Simulation summary

formula, symmetry, case, experiment, theory, remark, result
Nb₂WMoS₈, P3m1, -, -, optB88-vdW, doubtful: it includes the strain energy of another functional's geometry, energy of formation -1.1 eV per atom
In₃AlO₆, R3, "neutral Al vacancy (VAl), 40-atom supercell", -, DFT-PBEsol, -, net spin moment of the cell 3 μB; largest spin moment on one atom 0.280 μB
Co3RuSi8, Pm-3m, -, -, MACE-MPA-0 (machine-learned potential), -, volume 13 Å³ per atom
Ca₁₀ZnCdO₁₂, C2/m, -, -, MACE-MPA-0 (machine-learned potential), -, volume 14 Å³ per atom
WMoO₆, Amm2, "two-dimensional crystal, thickness of 2 layers", -, rev-vdW-DF2, -, mean distance to the nearest neighbour 1.810 Å; height between the outermost atoms 13.64 Å; mean spacing of the layers 7.255 Å
(001)-oriented pyrite-type palladium diantimonide surface, -, 6.5 Å slab, -, SevenNet-l3i5 (machine-learned potential), -, surface energy 0.5 J/m²
HfSn₃Te₄S₄, -, two-dimensional crystal, -, optB88-vdW, -, density of states within about 0.4 eV of the Fermi level 0.211 states/eV per atom
(010)-oriented alpha-tin monosulfide surface, -, 8.0 Å slab, -, DFT-PBE, -, mean distance to the nearest neighbour 2.561 Å; distance between the film's outermost nuclei 5.915 Å; shortest distance between two atoms 2.520 Å
Nb₃Mo₃C₅N, P31m, -, -, DFT-r2SCAN, -, energy of formation -0.3 eV per atom
WMoSSe₃, Pmn2₁, -, -, SCAN, -, calculated widest gap near the Fermi level 0.914 eV; calculated gap between filled and empty levels 0.914 eV
Sn₃PtSe₈, P-3m1, -, -, DFT-r2SCAN, -, calculated widest gap near the Fermi level 0.210 eV; calculated gap between filled and empty levels 0.210 eV
(110)-oriented MnPtAs surface, F-43m, 4.2 Å slab, -, DFT-PBEsol, -, work function 4.5 eV
(010)-oriented BaAg₂SnS₄ surface, I222, 7.1 Å slab, -, WC, -, electron affinity 4.1 eV
(11-20)-oriented aluminum oxide surface, R3m, 9.1 Å slab, -, DFT (LDA), -, ionization potential 6.9 eV
Na3Bi, -, "(110) film, about 13 Å thick", -, DFT (LDA), -, work function 3.2 eV
(010)-oriented Ge₃SSeTe surface, Cm, 10.0 Å slab, -, DFT-PBE, -, calculated band gap 0.7 eV
(11-20)-oriented PdNi surface, R-3m, 4.0 Å slab, -, DFT (LDA), -, work function 4.8 eV
NaHfGa₈, C2/m, -, -, DFT-PBEsol, -, volume 19 Å³ per atom
molybdenum sulfide selenide, -, two-dimensional crystal, -, HSE06@PBE, doubtful, ionization potential 5.6 eV
HfPtSe₂Te₂, P3m1, "neutral Hf vacancy (VHf), 24-atom host supercell, chemical potentials taken from the elemental phases", -, r²SCAN+D3(BJ), -, defect formation energy 5.2 eV
Mo₃C₂P, R32, "neutral Mo vacancy (VMo), 24-atom supercell", -, DFT-PBE, -, mean outward shift of the defect site's first shell of neighbours 0.043 Å; largest shift of a host atom 0.219 Å
thortveitite-type Cd2As2O7, C2/m, "(110) surface, 5.5 Å film", -, DFT-PBE, -, electron affinity 5.3 eV
HfZrGe₂O₈, I-4m2, "Al on the Ge site (AlGe) (site 1 of 2), site fraction 1/6", -, LAK, doubtful, net spin moment of the cell 1 μB
Ga5PAs4, R3m, "(11-20) surface, 4.0 Å film", "bulk Ga5PAs4 (alloy, F-43m): band gap 1.62 eV (300 K)", DFT-PBE, -, calculated band gap 1.6 eV
Ta₂NbSe₂Te₄, Cm, "neutral Nb-on-Te antisite (NbTe) (site 2 of 4), 27-atom host supercell, chemical potentials taken from the elemental phases", -, optB88-vdW, doubtful: it includes the strain energy of another functional's geometry, defect formation energy 2.7 eV
SnPbSi₃CGe₄, Cm, -, -, DFT-PBE, -, density 5.317 g/cm³; mean distance to the nearest neighbour 2.306 Å; lattice constant a 20.87 Å; lattice constant b 3.891 Å; lattice constant c 5.677 Å; β of the conventional cell 105.0 °
(100)-oriented tetragonal hafnia surface, -, 8.8 Å slab, HfO2 (phase not stated): electron affinity 2.5 eV, PBE+rVV10L, -, electron affinity 1.9 eV
Cd₃STe₂, I-4m2, -, -, DFT-PBE, -, volume 33 Å³ per atom
Mg₄ZnO₅, I4/m, "Li on the Zn site (LiZn), site fraction 1/4", -, DFT-PBE, "doubtful: the moment doesn't fit the electron count, so bands are partly filled on this k-mesh", net spin moment of the cell 0.893 μB; largest spin moment on one atom 0.120 μB
chromium monosilicide, P2₁3, "neutral H interstitial (Hᵢ), 32-atom supercell", -, DFT-r2SCAN, -, density of states within about 0.4 eV of the Fermi level 0.655 states/eV per atom; spin polarisation near the Fermi level 34.86 %; net spin moment of the cell 17.81 μB; largest spin moment on one atom 1.273 μB
(0001)-oriented corundum-type indium(III) oxide surface, R-3c, 9.8 Å slab, "bulk In2O3 (cubic bixbyite, Ia-3): band gap 2.7 eV (single crystal, photoemission)", DFT-PBE, -, calculated smallest direct gap 1.363 eV
GaAl₃N₄, Pm, "C on the N site (CN) (site 2 of 4), site fraction 1/16", -, DFT-r2SCAN, -, substitution energy 4.5 eV